Computed values

Compound, Space group, System, Theory, Result, experimental value
Ca2HfS4, "I4/mmm, tetragonal", -, DFT-PBEsol, E_form -1.7 eV atom⁻¹, -
Ag4SiGeSe2S4, Cm, -, SevenNet-l3i5 (machine-learned potential), polycrystalline shear wave velocity 1.590 km/s; θD from elastic constants 185.6 K, -
Cr2ZnB, "P6_3/mmc, hexagonal", -, DFT-PBEsol, E_form 0.1 eV atom⁻¹, -
CuScS2, I-42d, +1.12% shear strain between [001] and [110], DFT-r2SCAN, strain-induced change in total energy 0.172 meV per atom; τ 0.234 GPa, -
MnAu4, I4/m, -, PET-OMat-S (machine-learned potential), softest optical mode frequency at q = 0 (negative if unstable) 57.98 cm^-1, -
CaRu2Al3, "P4/mmm, tetragonal", -, DFT-PBEsol, elastic modulus C33 146.3 GPa; elastic modulus C44 76.89 GPa; Poisson's ratio (Hill) 0.232; polycrystalline P-wave velocity 6.141 km/s; polycrystalline shear wave velocity 3.628 km/s; θD from elastic constants 473.1 K, -
TiMoReS6, "Cm, monoclinic", -, r2SCAN+D3(BJ), E_form -1.1 eV atom⁻¹, -
rhombohedral BFO, -, -1.5% uniaxial strain along [0001], DFT-PBEsol, cell volume per atom 12 Å3/atom, unstrained BiFeO3 (R3c): volume = 12.48 Å³/atom (diffraction)